Simulation summary

## tetragonal MoRuN (space group I-4m2)
DFT (PBE) results
DOS near EF (about ±0.2 eV): 0.817 states/eV per atom

## rhombohedral Fe2PBr (space group R-3m)
WC results
Fermi-surface average of vF: 1.510 10⁵ m/s
maximum local spin moment: 0.989 Bohr magnetons

## monoclinic ordered In0.5Ga0.5As (space group Cm), +1.6% [010] uniaxial strain, lateral dimensions fixed
DFT (PBEsol) results
average nearest-neighbour interatomic distance: 2.510 Å
shortest center-to-vertex distance in the As coordination polyhedron: 2.457 Å
first-shell As bond distance (max.): 2.646 Å

## trigonal ordered Ge0.25Si0.75C (space group P3m1), at 5 gigapascals
DFT (PBE) results
volume change: -2.458 %

## tetragonal HfCrFe2 (space group P4/mmm), -2.4% [001] uniaxial strain
DFT (PBEsol) results
frequency of the lowest Γ-point optical mode (negative values denote imaginary frequencies): 108.3 cm^-1

## rhombohedral BiSb3S3Te3 (space group R3m)
DFT-LDA results
remark: doubtful: the gap is so narrow that the bands may be inverted
electron band mass: 0.25 m₀

## Cu3NbO4 (space group P-43m)
DFT-LDA results
formation energy per atom: -1.08 eV per atom

## ZrReS3Te (space group P3m1)
DFT (PBE) results
remark: doubtful: it includes the strain energy of another functional's geometry
formation energy per atom: -0.57 eV per atom

## LiCuI2 (space group Pmn21)
DFT (PBE) results
mh* (harmonic average over directions): 0.697 m₀

## monoclinic ordered Sn0.5Si0.5O2 (space group P21/c), under biaxial strain of +2.4% in the (001) plane
r2SCAN meta-GGA results
first-shell O bond distance (max.): 2.094 Å
out-of-plane strain ε⊥ for the (001) orientation: -1.404 %

## rhombohedral V4Fe3AgO12 (space group R-3)
PBE+U results
maximum local spin moment: 3.700 Bohr magnetons

## LiNbO3-type ZnGeO3 (space group R3c), +1% biaxial strain in the (10-10) plane
GLLB-SC results
electron band mass: 0.24 m₀

## hexagonal Ta5N6 (space group P63/mcm), under biaxial strain of +2% in the (0001) plane
DFT (PBEsol) results
out-of-plane strain ε⊥ for the (0001) orientation: -1.302 %

## orthorhombic MnS2 (space group Pnnm)
rev-vdW-DF2 results
remark: not the ground state
formation energy per atom: -0.75 eV per atom
lab value: MnS2 (Pa-3): formation enthalpy = -0.7735 eV/atom (298 K)

## tetragonal Ba2SnTiO6 (space group P4mm)
DFT (PBE) results
formation energy per atom: -2.62 eV per atom

## InGa2AlSb2As2 (space group Cm), at 0.5 GPa
DFT (PBE) results
lattice parameter along the a axis: 14.25 Å
cell length b: 4.299 Å
unit-cell parameter c: 7.426 Å
crystal density: 5.000 g/cc
average nearest-neighbour interatomic distance: 2.558 Å
shortest center-to-vertex distance in the Sb coordination polyhedron: 2.652 Å

## cubic AgAu2Sn (space group F-43m)
PET-OMAD-S (machine-learned potential) results
C11: 96.07 GPa
C12: 114.9 GPa
C44: 24.10 GPa

## tetragonal GeSb2Se4 (space group I-4m2), at 1.5 gigapascals
DFT (PBE) results
atomic volume: 25.9 Å³/atom

## wurtzite ZnS (space group P63mc), wurtzite starting geometry
WC results
remark: doubtful: it includes the strain energy of another functional's geometry
E − E(P63mc, form 1): 1.86 meV per atom

## tetragonal La2AsO2 (space group I4/mmm)
DFT (PBEsol) results
atomic volume: 20.7 Å³/atom

## monoclinic CoAl7 (space group P2/m), under biaxial strain of +1.5% in the (001) plane
DFT (PBE) results
DOS near EF (about ±0.2 eV): 0.466 states/eV per atom

## trigonal TiTaNbC3 (space group P-3m1), P-3m1 ordered phase, 0% dissimilar pairs
DFT (PBE) results
DOS near EF (about ±0.4 eV): 0.303 states/eV per atom

## sinoite (Si2N2O), +2% [100] uniaxial strain
PET-MAD-S 1.6+D3(BJ) (machine-learned potential) results
E(ε) − E(0): 4.066 meV per atom
σ (uniaxial, tension positive): 5.582 GPa

## orthorhombic ordered Ge0.5Si0.5O2 (space group Cmmm), under biaxial strain of +3% in the (001) plane
GW (G0W0@PBE) results
computed Eg (direct): 5.102 eV

## monoclinic GeSiN2O (space group Cm), under biaxial strain of -1.2% in the (001) plane
DFT (PBEsol) results
remark: doubtful
shortest center-to-vertex distance in the Ge coordination polyhedron: 1.767 Å

## tetragonal Sc2ZnPb (space group P4/mmm), +3% [100] uniaxial strain
PET-OMat-S (machine-learned potential) results
E(ε) − E(0): 0.823 meV per atom
σ (uniaxial, tension positive): 0.296 GPa

## cubic TiTa (space group Pm-3m)
SCAN results
remark: doubtful: it includes the strain energy of another functional's geometry
ΔE (vs. P-6m2 phase): -37.89 meV per atom

## rhombohedral K4CdP2 (space group R-3m), +0.8% [11-20] uniaxial strain
r2SCAN meta-GGA results
electron band mass: 0.29 m₀

## Ti2TaVS8 (space group Cmm2)
DFT (PBE) results
net magnetization: 0.12 μB/atom

## corundum-type In2O3 (space group R-3c)
DFT-LDA results
atomic volume: 12.6 Å³/atom
lab value: volume = 12.61 Å³/atom (diffraction)

## trigonal SnBi2Sb2Te7 (space group P-3m1), at 1 gigapascals
HSE06@PBE results
remark: doubtful: the step to a band edge, which was taken from another method's bands, may not hold here
computed Eg (direct): 0.241 eV

## Ti2CoAl3 (space group P4mm), at 5 GPa
r2SCAN meta-GGA results
atomic volume: 14.0 Å³/atom